Computed values

compound, space group, case, theory, remark, result, experiment
Ga4AlNAs4, #160, -, SevenNet-0 (machine-learned potential), -, lowest zone-center optical phonon frequency (negative if imaginary) 36.45 cm^-1, -
Co-Nb-Al compound CoNbAl6, #12, -, PET-OMat-S (machine-learned potential), -, lowest zone-center optical phonon frequency (negative if imaginary) 80.19 cm^-1, -
InGaP2 (indium gallium phosphide), #156, (0001)-plane biaxial strain: +0.8%, GFN1-xTB (tight binding), -, lowest zone-center optical phonon frequency (negative if imaginary) 55.09 cm^-1, -
Al4TeSeS2, #156, "P3m1 ordering, 12% unlike pairs", PBE+D3(BJ), -, total energy with respect to the P3m1 configuration with 25% unlike-atom pairs -0.133 meV/atom, -
ZrW2TiSi4, Pmm2, at 8 GPa, PBE, -, cell volume per atom 15.0 Å3/atom, -
fluorite-type CoSi2, #225, "(111)-plane biaxial strain: -2.25%, cell clamped out of plane", GFN1-xTB (tight binding), without LO-TO splitting, maximum zone-center phonon frequency (no LO-TO splitting) 381 cm^-1, -
MgZnAl4S8 (magnesium zinc aluminum sulfide), #216, -, MACE-MPA-0 (machine-learned potential), without LO-TO splitting, maximum zone-center phonon frequency (no LO-TO splitting) 412 cm^-1, -
K2CuSbCl6, Fm-3m, -, PBEsol, -, cell volume per atom 26.0 Å3/atom, -
In5GaN6 (indium gallium nitride), #156, -, PBEsol, -, cell volume per atom 14.8 Å3/atom, -
MnAs (manganese arsenide), #225, -, PBEsol, -, E_form 0.00 eV/atom, "MnAs (hexagonal, P63/mmc): formation enthalpy -57 kJ/mol, or -0.295 eV/atom (298 K)"
Ti4PtSi3 (titanium platinum silicide), #6, +3% uniaxial strain parallel to [001], SevenNet-l3i5 (machine-learned potential), -, energy relative to the unstrained structure 3.405 meV/atom; axial stress under uniaxial loading (tensile positive) 2.351 GPa, -
W3MoSe8 (tungsten molybdenum selenide), #44, (010)-plane biaxial strain: -4.5%, PET-OMat-S+D3(BJ) (machine-learned potential), -, cell volume per atom 18.7 Å3/atom, -
BiSbS3, -, "sheet, -1.5% in-plane uniaxial strain perpendicular to the shortest lattice vector", PBE, doubtful, electron affinity (EA) 5.21 eV, -
B2 TiCo, #221, -, PBE, -, density of states N(E) averaged over approximately E_F ± 0.2 eV 0.956 states/eV per atom; Fermi velocity averaged over the Fermi surface 3.367 10⁵ m/s; largest atomic spin magnetic moment 0.908 Bohr magnetons; polarization-averaged intraband plasma energy 4.991 eV; ρ × λ (directional average) 7.820 10⁻¹⁶ Ω m², -
Zr2VIr3Si3 (zirconium vanadium iridium silicide), #38, -, PET-OMat-S (machine-learned potential), -, E_form -0.93 eV/atom, -
Zr3SiO8, P-43m, -, PBEsol, -, cell volume per atom 10.5 Å3/atom, -
VMoSi4 (vanadium molybdenum silicide), #22, -, rev-vdW-DF2, -, density of states N(E) averaged over approximately E_F ± 0.2 eV 0.533 states/eV per atom, -
Hf3WGe3Si5, #3, -, PBE, -, E_form -0.35 eV/atom, -
SnSTe, #156, "under uniaxial strain of +3% in the [0001] direction, other dimensions fixed", r²SCAN, -, density of states N(E) averaged over approximately E_F ± 0.4 eV 0.268 states/eV per atom, -
hexagonal La2O3, -, -, MACE-MPA-0+D3(BJ) (machine-learned potential), -, E_form -3.68 eV/atom, "formation enthalpy -428.7 kcal/mol (hexagonal, 298.15 K)"
MgIn2Te4, I-4, on the lattice of CdIn2Te4, PBEsol, without LO-TO splitting, maximum zone-center phonon frequency (no LO-TO splitting) 256 cm^-1, -
Li4NaF5 (lithium sodium fluoride), #139, shear strain of +2.25% between the [001] and [100] directions, PBEsol, doubtful, hole conductivity effective mass (directional harmonic mean) 2.226 m0, -
TiSi2 (titanium silicide), #71, -, PBE, -, cell volume per atom 14.3 Å3/atom, TiSi2 (Fddd): volume 14.14 Å³/atom (diffraction)
Sb2Te3, R-3m, "+1% biaxial strain in the (0001) plane, other dimensions held", PET-MAD-S 1.6+D3(BJ) (machine-learned potential), -, lowest zone-center optical phonon frequency (negative if imaginary) 50.64 cm^-1, -
MgZnO2 (magnesium zinc oxide), #156, "(0001)-plane biaxial strain: -2.25%, cell clamped out of plane", PBEsol, -, mean nearest-neighbour distance 1.942 Å; minimum distance from O to its nearest neighbors 1.931 Å; longest O–neighbour distance in the first coordination sphere 1.956 Å, -
MnCoP (manganese cobalt phosphide), #62, -, LDA, -, density of states N(E) averaged over approximately E_F ± 0.4 eV 0.652 states/eV per atom; spin polarization ratio near the Fermi energy -12.95 %; largest atomic spin magnetic moment 2.343 Bohr magnetons, -
TiSi4C5, #119, -, PBE, -, K_0 199 GPa, -
SnW2O8, Cmmm, -, PBE, -, computed bandgap energy 0.00 eV, -
CoPtNi2Si4, P21/m, -, PBE, -, density of states N(E) averaged over approximately E_F ± 0.4 eV 0.307 states/eV per atom, -
WReS3Se, #156, -, LDA, -, net magnetic moment μ 0.00 Bohr magnetons per atom, -
Ga8TeSe7, P3m1, -2.4% biaxial strain in the (0001) plane, HSE06@PBE, -, computed bandgap energy 0.97 eV, -
Cd2CrO4 (cadmium chromium oxide), #139, -, r²SCAN, -, density of states N(E) averaged over approximately E_F ± 0.2 eV 0.307 states/eV per atom; spin polarization ratio near the Fermi energy 99.53 %; largest atomic spin magnetic moment 2.023 Bohr magnetons, -